First-principles data

| crystal | symmetry | observed | functional | result |
|---|---|---|---|---|
| Zr<sub>2</sub>TiN | #194 | - | r2SCAN meta-GGA | rms electron velocity at the Fermi level 3.04 10⁵ m/s; ω<sub>p</sub>,a 3.36 eV; ω<sub>p</sub>,b 3.36 eV; c-axis plasma frequency 3.07 eV |
| Ba<sub>2</sub>OTe | #129 | optical gap = 3.0 eV (approximate value) | mBJ | mBJ-calculated energy gap E<sub>g</sub> 2.64 eV |
| AsTeS2 | P1 | - | r²SCAN+rVV10 | bulk modulus B 8 GPa |
| LiSnN | #186 | - | HSE06+D3 | calculated direct gap E<sub>g</sub>^dir 2.31 eV; calculated band gap including spin-orbit coupling 1.26 eV; ρ 5.51 g/cm^3; signed distance to the hull of all other phases (positive above) 110 meV per atom |
| KCuZrS<sub>3</sub> | #63 | - | r²SCAN+rVV10 | magnetization M 0.00 μ_B/atom |
| Sr<sub>3</sub>MoN<sub>4</sub> | #15 | - | HSE06 hybrid DFT | calculated bandgap energy 3.04 eV |
| La<sub>9</sub>Pb<sub>3</sub>C<sub>2</sub> | #164 | - | r2SCAN meta-GGA | ρ 7.53 g/cm^3; signed distance to the hull of all other phases (positive above) 0 meV per atom; cohesive energy per atom 4.78 eV per atom; density of states at the Fermi level 0.77 per eV per atom |
| β-dimagnesium silicate | - | Mg2SiO4 (forsterite, Pnma): thermal conductivity = 5.13 W/(m K) (295 K) | Boltzmann equation in r²SCAN | relative coherence contribution to the lattice thermal conductivity at 300 K (r2SCAN) 4.23 %; ratio of κ<sub>L</sub> in the most conductive direction to that in the least conductive at 300 K (Boltzmann transport, r²SCAN) 1.37; smallest eigenvalue of the κ<sub>L</sub> tensor at 300 K (r2SCAN-BTE) 17.80 W/(m·K); mean relative phonon linewidth at 300 K (r2SCAN) 0.8 %; direction-averaged lattice contribution to the thermal conductivity at 300 K from Boltzmann transport theory at the r2SCAN level 20.28 W/(m·K) |
| rhombohedral diantimony tritelluride | - | volume = 31.24 Å³/atom (diffraction) | rev-vdW-DF2 | V/N 32.8 Å^3/atom |
| HgGa<sub>2</sub>Se<sub>2</sub> | #166 | - | r2SCAN meta-GGA | ion-clamped dielectric constant (r²SCAN) 7.23 |
| Sn<sub>3</sub>SbTe<sub>2</sub> | #71 | - | r²SCAN+rVV10 | magnetization M 0.00 μ_B/atom |
| La<sub>2</sub>CuIrO<sub>6</sub> | #14 | - | r2SCAN meta-GGA | V/N 12.6 Å^3/atom |